Within PET-OMAD-S (machine-learned potential), ordered CdBeS0.5Se1.5 [P3m1] is found to have an average volume per atom of 21.5 Å³/atom.
InGaN2 [R-3m] (+1.6% biaxial strain in the (10-10) plane) was studied in DFT-PBEsol (remark: doubtful), where its mean clamped-ion dielectric constant equals 10.12 and its directionally averaged long-wavelength refractive index equals 3.180.
Within rVV10, ZrS2Br2 [C2/m] (+2% (001) biaxial strain) (remark: without LO-TO splitting) is found to have a maximum zone-center phonon frequency (no LO-TO splitting) of 514 1/cm.
1T-HfSe2 [P-3m1] (+1.8% shear strain between [1-100] and [11-20]) was studied in rev-vdW-DF2, where its computed minimum vertical band gap equals 1.339 eV. In experiments on unstrained HfSe2 (1T, P-3m1), the smallest direct gap is 2.02 eV (reflectivity).
LaHfC [Pmmn] was studied in SG4, where its average DOS within approximately ±0.2 eV of the Fermi level equals 0.870 states/eV per atom.
Hf2ZrS2Te3Se [Cm] was studied in rVV10, where its average volume per atom equals 27.8 Å³/atom.
Within rSCAN, Ca3Sb2 [P-3m1] (remark: doubtful: it relaxed to a cell whose proportions differ from the given one's by over 8%) is found to have a computed energy band gap of 1.15 eV.
Na2TiTeO6 [R3] ((0001) in-plane biaxial strain of -2.4%, no out-of-plane cell relaxation) was studied in GLLB-SC, where its computed energy band gap equals 5.46 eV.
Within DFT (r2SCAN), CdSiPAs [I212121] is found to have an elastic-constant Debye temperature TD of 342.2 K.
FrAu3S2 [P-3m1] was studied in DFT (r2SCAN), where its E_f equals -0.57 eV atom⁻¹.
Within OFR2, Ti5Mo [Cmmm] is found to have a computed energy band gap of 0.00 eV.
Within DFT-PBEsol, ordered In0.5Ga0.5P0.5Sb0.5 [Pmm2] is found to have an E_f of -0.12 eV atom⁻¹.